First-principles data

Calculations on a (100) slab of monoclinic CoGe in C2/m, No. 12 (5.7 Å thick film) with DFT (PBEsol) yield a calculated VBM–CBM gap of 0.00 eV. In the lab, bulk CoGe (P213) shows a band gap of 0 eV (metallic, no gap).